* KFe$_{2}$Sb$_{2}$ (No. 139): GGA-PBEsol density 5.884 g/cm³, mean distance to the nearest neighbour 2.739 Å, lattice constant a 3.523 Å, lattice constant c 17.93 Å, mean distance from the Sb site to its 4 nearest neighbours 2.594 Å
* MnFeCr4S8 (F-43m), -1% uniaxial strain along [110]: GGA-PBEsol (remark: not the ground state) density 3.966 g/cm³, mean distance to the nearest neighbour 2.318 Å, shortest distance from Mn to its first shell of neighbours 2.311 Å, longest distance from Mn to its first shell of neighbours 2.316 Å, mean transverse strain 0.316 %
* fluorite-type lead difluoride: GGA-PBE density 7.567 g/cm³, mean distance to the nearest neighbour 2.595 Å, lattice constant a 5.993 Å, mean distance from the Pb site to its 8 nearest neighbours 2.595 Å; vs experimental value: density = 7.76 g/cm³ (fluorite, 298 K, X-ray density), a = 5.931 Å (fluorite)
* BN (F-43m), +2% biaxial strain in the (001) plane: GGA-PBE density 3.354 g/cm³, mean distance to the nearest neighbour 1.586 Å, shortest distance from B to its first shell of neighbours 1.586 Å, longest distance from B to its first shell of neighbours 1.586 Å, strain normal to the (001) plane -0.879 %; vs experimental value: unstrained BN (cubic (β), F-43m): density = 3480 kg/m³
* cubic perovskite barium titanium oxide: DFT-LDA density 6.274 g/cm³, mean distance to the nearest neighbour 2.140 Å, lattice constant a 3.952 Å, mean distance from the Ba site to its 12 nearest neighbours 2.794 Å; vs experimental value: density = 6.02 g/cm³ (cubic), a = 4 Å (cubic perovskite, high-temperature paraelectric phase)
* WSi$_{2}$ (tungsten disilicide) (No. 225): GGA-PBE density 7.808 g/cm³, mean distance to the nearest neighbour 2.550 Å, lattice constant a 5.889 Å, shortest distance from W to another atom 2.550 Å; vs experimental value: WSi2 (tetragonal, I4/mmm): density = 9.87 g/cm³ (theoretical density)
* rhombohedral graphite (C) (R-3m), started as C2/m: rVV10 density 2.237 g/cm³, mean distance to the nearest neighbour 1.426 Å, lattice constant a 2.470 Å, shortest distance from C to another atom 1.426 Å; vs experimental value: a = 2.456, c = 10.044 Å (3-layer polytype, powder, X-ray diffraction); C (phase not stated): density = 2.25 g/cm³
* ordered Sn$_{0.5}$Ge$_{0.5}$O$_{2}$ (No. 44): GGA-PBE density 6.330 g/cm³, mean distance to the nearest neighbour 1.951 Å, lattice constant a 6.584 Å, lattice constant b 6.628 Å, lattice constant c 12.28 Å
* hexagonal manganese antimonide: GGA-PBE (remark: not the ground state) density 7.282 g/cm³, mean distance to the nearest neighbour 2.734 Å, lattice constant a 4.044 Å, lattice constant c 5.690 Å, mean distance from the Sb site to its 6 nearest neighbours 2.734 Å; vs experimental value: density = 6.71 g/cm³ (hexagonal), a = 4.12, c = 5.784 Å (NiAs type)
* NaInSi$_{2}$O$_{6}$ clinopyroxene: GGA-PBEsol density 4.091 g/cm³, mean distance to the nearest neighbour 1.753 Å, lattice constant a 9.966 Å, lattice constant b 9.149 Å, lattice constant c 5.412 Å, β of the conventional cell 107.4 °; vs experimental value: density = 4.13 g/cm³ (pyroxene, calculated from X-ray cell)
* WSe$_{3}$ (tungsten triselenide) (No. 113): PBE+D3(BJ) density 5.937 g/cm³, mean distance to the nearest neighbour 2.366 Å, lattice constant a 9.747 Å, lattice constant c 4.954 Å, shortest distance from W to another atom 2.358 Å
* ordered Si$_{0.5}$Ge$_{0.5}$ (No. 156): r2SCAN+rVV10 density 3.939 g/cm³, mean distance to the nearest neighbour 2.383 Å, lattice constant a 3.916 Å, lattice constant c 9.589 Å, mean distance from the Ge site to its first shell of neighbours 2.414 Å
* TaW (No. 65): GGA-PBE density 17.79 g/cm³, mean distance to the nearest neighbour 2.792 Å, lattice constant a 3.241 Å, lattice constant b 4.621 Å, lattice constant c 4.547 Å, mean distance from the W site to its 8 nearest neighbours 2.807 Å
* K$_{2}$NaYF$_{6}$ double perovskite: GGA-PBE density 2.880 g/cm³, mean distance to the nearest neighbour 2.373 Å, lattice constant a 8.885 Å, mean distance from the K site to its 12 nearest neighbours 3.142 Å
* ordered In$_{0.25}$Ga$_{0.25}$Al$_{0.5}$P (No. 6): r²SCAN density 3.482 g/cm³, mean distance to the nearest neighbour 2.382 Å, lattice constant a 6.463 Å, lattice constant b 3.924 Å, lattice constant c 13.63 Å, β of the conventional cell 90.00 °
* CuTi$_{4}$AlSe$_{8}$ (No. 216): GGA-PBE density 5.018 g/cm³, mean distance to the nearest neighbour 2.427 Å, lattice constant a 10.65 Å, mean distance from the Ti site to its 6 nearest neighbours 2.627 Å
* ZrCl$_{2}$ (zirconium dichloride) (No. 225): GGA-PBEsol density 4.475 g/cm³, mean distance to the nearest neighbour 2.693 Å, lattice constant a 6.220 Å, mean distance from the Cl site to its 6 nearest neighbours 2.832 Å
* Hf$_{2}$WNb$_{2}$N$_{5}$ (No. 71): GGA-PBEsol density 12.36 g/cm³, mean distance to the nearest neighbour 2.192 Å, lattice constant a 3.114 Å, lattice constant b 4.405 Å, lattice constant c 15.60 Å, mean distance from the W site to its 6 nearest neighbours 2.177 Å
* Zr4Co7Ge6 (Im-3m), -0.8% biaxial strain in the (001) plane: GGA-PBEsol density 8.638 g/cm³, mean distance to the nearest neighbour 2.475 Å, shortest distance from Co to its first shell of neighbours 2.387 Å, longest distance from Co to its first shell of neighbours 2.498 Å, strain normal to the (001) plane 0.645 %
* 3R-molybdenum(IV) sulfide: PBE+D3(BJ) density 5.160 g/cm³, mean distance to the nearest neighbour 2.399 Å, lattice constant a 3.152 Å, lattice constant c 17.96 Å, mean distance from the Mo site to its 6 nearest neighbours 2.399 Å; vs experimental value: density = 5.0098 g/cm³ (3R, single crystal), a = 3.165 Å (3R)
* A15 trichromium silicide, biaxial ε$_{∥}$ = +2%, (110) plane: r²SCAN density 6.652 g/cm³, mean distance to the nearest neighbour 2.313 Å, shortest distance from Cr to its first shell of neighbours 2.244 Å, longest distance from Cr to its first shell of neighbours 2.790 Å, strain normal to the (110) plane -1.259 %; vs experimental value: unstrained Cr3Si (Pm-3n): density = 6.4 g/cm³
* SbGaP$_{2}$ (No. 115): GGA-PBE density 4.132 g/cm³, mean distance to the nearest neighbour 2.485 Å, lattice constant a 3.982 Å, lattice constant c 6.423 Å, mean distance from the Sb site to its 4 nearest neighbours 2.727 Å
* K$_{2}$CoPdF$_{6}$ (No. 123): GGA-PBEsol density 4.159 g/cm³, mean distance to the nearest neighbour 2.190 Å
* ordered Ca$_{0.5}$Sr$_{0.5}$Hg (No. 225): GGA-PBEsol density 7.763 g/cm³, mean distance to the nearest neighbour 3.324 Å, lattice constant a 7.678 Å, mean distance from the Ca site to its 8 nearest neighbours 3.324 Å
* ordered Ga$_{0.5}$Al$_{0.5}$As (No. 156): GGA-PBEsol density 4.484 g/cm³, mean distance to the nearest neighbour 2.453 Å, lattice constant a 4.000 Å, lattice constant c 6.587 Å, mean distance from the As site to its 4 nearest neighbours 2.457 Å
* CaPt2Cd (Fm-3m): GGA-PBEsol density 12.31 g/cm³, mean distance to the nearest neighbour 2.875 Å, lattice constant a 6.640 Å, mean distance from the Pt site to its 8 nearest neighbours 2.875 Å
* Hf$_{2}$ZrSiO$_{8}$ (No. 25): GGA-PBEsol density 8.008 g/cm³, mean distance to the nearest neighbour 1.978 Å, lattice constant a 3.451 Å, lattice constant b 3.469 Å, lattice constant c 10.47 Å, mean distance from the Si site to its 4 nearest neighbours 1.906 Å
* MoCoGe (No. 189): GGA-PBEsol density 9.588 g/cm³, mean distance to the nearest neighbour 2.408 Å, lattice constant a 6.004 Å, lattice constant c 3.786 Å, mean distance from the Mo site to its 15 nearest neighbours 2.837 Å
* MnPb (No. 198): GGA-PBEsol density 11.18 g/cm³, mean distance to the nearest neighbour 2.808 Å, lattice constant a 5.380 Å, mean distance from the Pb site to its 13 nearest neighbours 3.092 Å
* PtCoSi$_{2}$ (No. 26): GGA-PBE density 9.569 g/cm³, mean distance to the nearest neighbour 2.309 Å, lattice constant a 3.395 Å, lattice constant b 5.960 Å, lattice constant c 5.320 Å, mean distance from the Co site to its 10 nearest neighbours 2.522 Å
* ordered Ba$_{2}$AsCl$_{0.2}$Br$_{0.8}$ (No. 166): GGA-PBEsol density 4.733 g/cm³, mean distance to the nearest neighbour 3.273 Å, lattice constant a 4.711 Å, lattice constant c 115.2 Å, mean distance from the As site to its 6 nearest neighbours 3.213 Å
* In$_{4}$PN$_{3}$ (No. 215): GGA-PBEsol density 6.245 g/cm³, mean distance to the nearest neighbour 2.233 Å, lattice constant a 5.211 Å, mean distance from the In site to its 4 nearest neighbours 2.261 Å